First-principles data

Rb2NaAgTiTe4 [C222] was studied in PBEsol (remark: doubtful), where its average ε_∞ equals 5.796 and its isotropically averaged refractive index n(λ → ∞) equals 2.408.

ditin trioxide [R-3] was studied in PBEsol, where its V/N equals 17.1 Å³/atom.

tin(IV) oxide [Ibam] (at p = 6 GPa) was studied in PBEsol+D3(BJ), where its V/N equals 12.5 Å³/atom. Experiment gives SnO2 (P42/mnm) at ambient pressure a volume of 11.92 Å³/atom (diffraction).

copper cyanide [P6mm] (in the unit cell of AuCN) was studied in r2SCAN, where its theoretical smallest direct gap equals 2.195 eV.

Within HSE06, NbVB8 [C2/m] is found to have an average DOS within approximately ±0.4 eV of the Fermi level of 0.251 states/eV per atom, a modulus of rigidity (Hill average) of 216.2 GPa, a Young's modulus (Voigt–Reuss–Hill average) of 509.5 GPa, a highest phonon frequency at q = 0 for the cell used in the calculation of 905.3 cm^-1, an energy relative to the composition-weighted average of VB4 and NbB4 in their Immm forms of 32.81 meV per atom and a Poisson's ratio (Voigt–Reuss–Hill average) of 0.178.

Within r2SCAN, SrBiBO4 [C2/m] (remark: without LO-TO splitting) is found to have a maximum zone-center phonon frequency (no LO-TO splitting) of 1320 cm^-1.

Ru3Ge2 [P-3m1] was studied in PET-MAD-S 1.6 (machine-learned potential), where its wavenumber of the lowest-lying optical phonon at the Brillouin zone centre (negative if imaginary) equals 109.7 cm^-1.

zirconium(IV) molybdate [C2/c] was studied in PBEsol, where its wavenumber of the lowest-lying optical phonon at the Brillouin zone centre (negative if imaginary) equals 63.79 cm^-1, its average ε_∞ equals 4.961 and its isotropically averaged refractive index n(λ → ∞) equals 2.227.